First-principles data

We ran phonons alone in r²SCAN, at 300 K on Nb₂N in Pbcn (spin-orbit: if heavy) and found that its resistivity due to electron-phonon scattering at 300 K is 35.60 μΩ·cm and its conduction-electron mean free path at 300 K calculated with r2SCAN plus any correction for spin-orbit interaction is 4.1 nm. As measured, Nb2N (phase not stated) has a resistivity of 142 μΩ cm (293 K).
We ran DFT-r2SCAN on Li₂LuYFe₂H₁₂ in P4̄m2 and found that its crystallographic density Dx is 4.71 g cm⁻³, its signed distance to the hull of all other phases (positive above) is 1 meV per atom and its cohesion energy is 3.25 eV/atom.
When HfTiO₄ in Pca2₁ is calculated with DFT-HSE06, the calculated bandgap energy is 4.39 eV. Measurements on HfTiO4 (orthorhombic, Pbcn) find an optical gap of 3.42 eV (film, as deposited, indirect allowed transition, XPS Hf:Ti 0.48:0.52, optical absorption).
When WMo3Se2S6 in P3m1 is calculated with HSE06+D3, the volume per atom is 17.2 Å³ per atom.
When a (202̄1) slab of V₃B₇ in P6/m is calculated with DFT-r2SCAN, the E_vac − EF is 4.81 eV.
When Ni₄Ga₃Ge in Im3̄m is calculated with DFT-r2SCAN, the magnetization M is 0.00 Bohr magnetons per atom.
When KGa₃Al₂SnP₆ in P3m1 is calculated with DFT-HSE06, the E_form is -0.53 eV/atom.
We ran r²SCAN+U on KCoO2 in R-3m and found that its bulk modulus is 147 GPa.
We ran r²SCAN+U on perovskite MnTiO₃ and found that its calculated Kane energy parameter of the lowest vertical band-to-band transition is 0.41 eV, its calculated absorption onset offset E_onset − Eg is 0.12 eV, its birefringence (λ = 589 nm) is 0.089 and its refractive index at 589 nm is 2.90. Experimentally, MnTiO3 (pyrophanite) has a refractive index of 2.48 (at 589 nm, single listed index). Experimentally, MnTiO3 (pyrophanite, R-3) has a size of the birefringence of 0.27 (at 589 nm).
We ran r²SCAN+rVV10 on IrTe₃ in Pca2₁ and found that its bulk modulus is 73 GPa.
We ran G0W0 from r²SCAN on Bi₃S₄ in R3̄m (start: r²SCAN) and found that its excited-electron lifetime at 2 eV from one-shot GW is 3.3 fs, its mean free path for inelastic scattering of 2 eV electrons at the G0W0 level is 1.5 nm, its G0W0 hole lifetime at 2 eV is 19.0 fs, its G0W0 hole inelastic mean free path at 2 eV is 4.5 nm and its mean free path for inelastic scattering of 5 eV electrons at the G0W0 level is 1.9 nm.
When NaPd₃H₄ in Pbam is calculated with DFT-r2SCAN, the calculated bandgap energy is 0.00 eV.
We ran DFT-r2SCAN on the (211) surface of Sr2AlNbO6 in Fm-3m and found that its surface energy is 1.51 J/m2.
We ran optB86b-vdW on ScRuNOF₆ in Imm2 and found that its volume per atom is 15.7 Å³ per atom.
We ran DFT-r2SCAN on Rb₃K₃BaHfNb₆O₂₁ in P1 and found that its volume per atom is 13.5 Å³ per atom.
We ran r²SCAN+rVV10 on a (0001) slab of LaInS₂ in R3̄m (remark: may be polar) and found that its surface energy is 0.66 J/m2.
When marcasite FeTe₂ (temperature: 300) is calculated with DFT-r2SCAN, the lattice thermal conductivity along the most conductive direction at 300 K (BTE, r2SCAN) is 19.39 W/(m K), the directionally averaged lattice thermal conductivity κl at 300 K for a monoisotopic composition (Peierls–Boltzmann equation, r2SCAN) is 19.77 W/(m K), the Γ_4ph/Γ_total of heat-carrying phonons at 300 K (r2SCAN, BTE) is 3.0 %, the mean free path above which phonons carry half of the heat at 300 K (Boltzmann transport, r²SCAN) is 90.0 nm, the lattice thermal conductivity κa at 300 K from r2SCAN BTE calculations is 19.39 W/(m K) and the b-axis lattice thermal conductivity at 300 K from the Boltzmann transport equation with r2SCAN is 17.49 W/(m K). Measurements on it find a thermal conductivity of 3.36 W/(m K) (polycrystal, 300 K, measured total).
When Li₂MgHgP₂ in I4̄2d is calculated with DFT-r2SCAN, the volume per atom is 18.4 Å³ per atom.
We ran DFT-r2SCAN on Li₂Ti₃N₄ in R3̄m and found that its E_form is -1.54 eV/atom.
When BaPdS₂ in Cmcm is calculated with phonons at Γ and the response to a field (r²SCAN+rVV10), the static relative permittivity supplied to AMSET is 20.3 and the effective phonon energy for polar optical scattering is 17 meV.
When (Se2S2)(SO3F)2 in P-1 is calculated with G0W0 from r²SCAN, before the exciton, the calculated G₀W₀ quasiparticle gap (excitonic effects neglected) is 3.56 eV.
When Co₃Ga₄ in Im3̄m is calculated with DFT-r2SCAN, the volume per atom is 12.9 Å³ per atom.
We ran DFT-r2SCAN on RbInSn3Ge2 in Pc and found that its crystallographic density Dx is 5.23 g cm⁻³ and its cohesion energy is 3.05 eV/atom.
When Lu₂Sc₂Hf₃O₁₂ in P1̄ is calculated with DFT-r2SCAN, the bulk modulus is 182 GPa.